Computed values

TaTi (Pmmn) | r2SCAN (remark: doubtful) | mean Fermi velocity: 3.184 10⁵ m/s
MoSe4Zr (P-6m2), (0001) biaxial strain, ε∥ = +2%, ε⊥ = 0 | rev-vdW-DF2 (remark: without LO-TO splitting) | top optical phonon: 288 cm-1
AsIn4P3 (Cm), (010) plane strained biaxially by -1% | PBE+D3(BJ) | theoretical smallest direct gap: 0.393 eV
CrFP (P-6m2), same cell size and shape as WPF | rev-vdW-DF2 | density of states within about 0.2 eV of the Fermi level: 1.111 states/eV per atom | spin polarisation near the Fermi level: 52.96 % | largest spin moment on one atom: 1.889 μB
CuHf2Ni (Amm2), (010) plane strained biaxially by -0.8% | WC | density of states within about 0.2 eV of the Fermi level: 0.959 states/eV per atom | mean Fermi velocity: 2.255 10⁵ m/s | energy relative to the unstrained cell: 1.391 meV/atom | mean in-plane stress, positive in tension: -1.772 GPa
NaO6ScZr2 (Amm2) | MACE-MPA-0 (machine-learned potential) | energy of formation: -3.11 eV/atom
GePt2Si (P21/m), (010) plane strained biaxially by +3% | PBE | density of states within about 0.2 eV of the Fermi level: 0.298 states/eV per atom | energy relative to the unstrained cell: 16.60 meV/atom | mean in-plane stress, positive in tension: 4.891 GPa
β-Ag8Se6Sn | PBE | volume: 24.1 Å³/atom; vs experiment: volume = 22.80 Å³/atom (diffraction)